Simulation summary

According to vdW-DF2, Ba2CaWS6 in I4/m (+2% biaxial strain in the (100) plane) has a volume per atom of 28 Å3/atom.
According to SevenNet-0 (machine-learned potential), orthorhombic KBiHf2O6 in Pmm2 has a volume per atom of 14 Å3/atom.
According to MEAM (force field), 14H-silicon carbide has a volume per atom of 10 Å3/atom. Measurements on it find a volume of 10.35 Å³/atom (diffraction).
According to MACE-MPA-0 (machine-learned potential), TlGaSeTe in C2 has a volume per atom of 32 Å3/atom.
According to r2SCAN, tetragonal Cu15Al4 in P4/mmm (under biaxial strain of +4.5% in the (001) plane) has a volume per atom of 12 Å3/atom.
According to LDA, monoclinic MgZn2O3 in C2/m has a volume per atom of 9 Å3/atom.
At the PET-OMAD-S (machine-learned potential) level, NaLiTaNbO6 in R3 (+2% biaxial strain in the (10-10) plane) shows a volume per atom of 12 Å3/atom.
According to PET-MAD-S 1.6 (machine-learned potential), Sm-type lithium metal (+2% uniaxial deformation along [0001]) has a volume per atom of 21 Å3/atom. Experimentally, unstrained Li (R-3m) has a volume of 21.06 Å³/atom (20 K, diffraction).
At the r2SCAN level, tetragonal LaRh2As2 in P4/nmm (under biaxial strain of +1.5% in the (001) plane) shows a volume per atom of 19 Å3/atom.
According to PBE, tetragonal CoCuAl2 in P4/mmm (-3% uniaxial deformation along [001]) has a volume per atom of 12 Å3/atom.
According to GFN1-xTB (tight binding), trigonal In2PAs in P3m1 (ordered, space group P3m1, 50% unlike pairs) has a volume per atom of 27 Å3/atom.
At the AM05 level, orthorhombic disilicon dinitride oxide in Cmc2_1 (P = 4 GPa) shows a volume per atom of 12 Å3/atom. As measured, Si2N2O (Cmc21) at ambient pressure has a volume of 11.76 Å³/atom (diffraction).
According to MEAM (force field), cubic platinum in Im-3m has a volume per atom of 15 Å3/atom. As measured, Pt (Fm-3m) has a volume of 15.09 Å³/atom (diffraction).
At the CHGNet 0.3.0 (machine-learned potential) level, orthorhombic Ga2AlP2Sb in Imm2 (under biaxial strain of -2.25% in the (001) plane) shows a volume per atom of 23 Å3/atom.
At the MACE-MPA-0 (machine-learned potential) level, Pt3Ni4Ge3Si in P3m1 (+1.6% biaxial strain in the (0001) plane) shows a volume per atom of 14 Å3/atom.
At the EAM (force field) level, orthorhombic Ag3Al5 in Amm2 (+2.25% uniaxial deformation along [001]) shows a volume per atom of 17 Å3/atom.